DFT results

Nb2TiZnO8 in No. 3 by DD-RSH-CAM -> theoretical largest gap near EF 5.162 eV, theoretical energy gap between occupied and unoccupied states 5.162 eV
spinel CdIn2O4 in Fd-3m, Co substituting for In, 25% Co by evGW0@r²SCAN -> theoretical largest gap near EF 1.660 eV, theoretical energy gap between occupied and unoccupied states 1.660 eV
AgInSe2O8 in C2/m by rev-vdW-DF2 -> theoretical largest gap near EF 1.226 eV, theoretical energy gap between occupied and unoccupied states 1.226 eV
NiMnCa3O6 in No. 167, neutral Mn(Ni), calculated in a cell of 44 atoms by GW (G₀W₀@r²SCAN) (remark: not the ground state) -> theoretical largest gap near EF 3.402 eV, theoretical energy gap between occupied and unoccupied states 3.402 eV
ZnYAsO in No. 166, neutral O(i), calculated in a cell of 32 atoms by DFT-HSE06 -> theoretical largest gap near EF 1.270 eV, theoretical energy gap between occupied and unoccupied states 1.270 eV; vs lab value: undoped ZnYAsO (P4/nmm): band gap = 1.9 eV (optical)
Al3Ga5TeSe7 in No. 156 by HSE06+D3(BJ) -> theoretical largest gap near EF 1.204 eV, theoretical energy gap between occupied and unoccupied states 1.204 eV
Ga2NP in No. 115, neutral V(N), calculated in a cell of 32 atoms by DFT-HSE06 -> theoretical largest gap near EF 0.908 eV, theoretical energy gap between occupied and unoccupied states 0.000 eV
ramsdellite TiO2 in Pnma, Ca substituting for Ti, 25% Ca by N12 -> theoretical largest gap near EF 1.072 eV, theoretical energy gap between occupied and unoccupied states 0.762 eV; vs lab value: undoped TiO2 (phase not stated): band gap = 3.2 eV (bulk)
SnCdAg2Se4 in No. 6, Zn(Cd), 1-in-4 replacement by HISS -> theoretical largest gap near EF 0.300 eV, theoretical energy gap between occupied and unoccupied states 0.300 eV
MgCa2BaSe4 in No. 63 by DFT-PBEsol -> theoretical largest gap near EF 1.776 eV, theoretical energy gap between occupied and unoccupied states 1.776 eV
Ge7S3Se2Te2 in No. 1, I(Te) (site 2 of 2), 1-in-4 replacement by DFT-HSE06 -> theoretical largest gap near EF 0.423 eV, theoretical energy gap between occupied and unoccupied states 0.000 eV
Rb2SeCl6 in No. 225, neutral Rb(i), calculated in a cell of 36 atoms by DFT-HSE06 (remark: doubtful) -> theoretical largest gap near EF 1.393 eV
Al2GaSb3 in No. 9 by DSH -> theoretical largest gap near EF 1.637 eV, theoretical energy gap between occupied and unoccupied states 1.637 eV
Tl2HgGeBr6 in R3, Pt substituting for Tl (site 1 of 2), 1 in 6 by DFT-HSE06 (remark: doubtful) -> theoretical largest gap near EF 1.411 eV
Al2Ga2B3As7 in No. 119 by DFT-PBEsol -> theoretical largest gap near EF 0.560 eV, theoretical energy gap between occupied and unoccupied states 0.560 eV
AgCrO3F in C2/m, N substituting for O (1-fold site), 16.7% N by HSE06+D3(BJ) (remark: doubtful) -> theoretical largest gap near EF 1.301 eV
AlGa6N7 in No. 119 by DFT-HSE06 -> theoretical largest gap near EF 3.283 eV, theoretical energy gap between occupied and unoccupied states 3.283 eV
Ga3InP3As in No. 6 by GW (G₀W₀@HSE06) -> theoretical largest gap near EF 1.893 eV, theoretical energy gap between occupied and unoccupied states 1.893 eV
BaYCuS3 in Cmcm, Ag substituting for Cu, 1 in 6 by DFT-PBEsol -> theoretical largest gap near EF 1.067 eV, theoretical energy gap between occupied and unoccupied states 1.067 eV
cubic indium(III) nitride, Ni(In), x_Ni = 6.25% by HISS -> theoretical largest gap near EF 1.413 eV, theoretical energy gap between occupied and unoccupied states 1.413 eV, net spin magnetization integrated over the cell 3 Bohr magnetons, largest atomic spin magnetic moment 1.966 Bohr magnetons; vs lab value: undoped InN (zincblende, F-43m): band gap = 0.61 eV (direct)
tungstic oxide (WO3) in No. 113, Au(W), x_Au = 12.5% by EV93 (remark: doubtful) -> theoretical largest gap near EF 0.305 eV; vs lab value: undoped WO3 (P21/c): band gap = 2.7 eV
Hg3BeS4 in No. 121 by M06 -> theoretical largest gap near EF 2.280 eV, theoretical energy gap between occupied and unoccupied states 2.280 eV
calcium zirconium oxide (CaZrO3) in No. 148 by DFT-HSE06 -> theoretical largest gap near EF 6.546 eV, theoretical energy gap between occupied and unoccupied states 6.546 eV
BiTl2ScS4 in No. 10, Se(S) (6-fold site), 1-in-16 replacement by DFT-HSE06 -> theoretical largest gap near EF 1.159 eV, theoretical energy gap between occupied and unoccupied states 1.159 eV
V3Zn2O8 in No. 12 by HISS (remark: doubtful) -> theoretical largest gap near EF 2.934 eV
CuYSrSeTe2 in No. 63 by RS-DDH -> theoretical largest gap near EF 1.473 eV, theoretical energy gap between occupied and unoccupied states 1.473 eV
MgFr2H4 in No. 139, neutral V(H) (6-fold site), calculated in a cell of 35 atoms by r²SCANh -> theoretical largest gap near EF 2.353 eV, theoretical energy gap between occupied and unoccupied states 1.074 eV, net spin magnetization integrated over the cell 1 Bohr magnetons, largest atomic spin magnetic moment 0.023 Bohr magnetons
In6NP5 in No. 25, Sn(In) (site 4 of 4), 1-in-12 replacement by DFT-HSE06 -> theoretical largest gap near EF 0.253 eV, theoretical energy gap between occupied and unoccupied states 0.000 eV
magnesium sulphide (MgS) in No. 59, Au(Mg) (site 2 of 2), 1-in-24 replacement by r²SCAN+D4 -> theoretical largest gap near EF 2.634 eV, theoretical energy gap between occupied and unoccupied states 0.562 eV
NaSrLaBr6 in P3, neutral La interstitial, 27-atom cell by DFT (LDA) (remark: doubtful: the moment doesn't fit the electron count, so bands are partly filled on this k-mesh) -> theoretical largest gap near EF 3.436 eV, theoretical energy gap between occupied and unoccupied states 0.000 eV
beta-YDS, Zn(Si), 1-in-6 replacement by DFT-r2SCAN -> theoretical largest gap near EF 4.479 eV, theoretical energy gap between occupied and unoccupied states 0.435 eV
LiH3N3C3O3Cl in No. 160, neutral V(O), calculated in a cell of 28 atoms by DFT-HSE06 -> theoretical largest gap near EF 4.916 eV, theoretical energy gap between occupied and unoccupied states 4.916 eV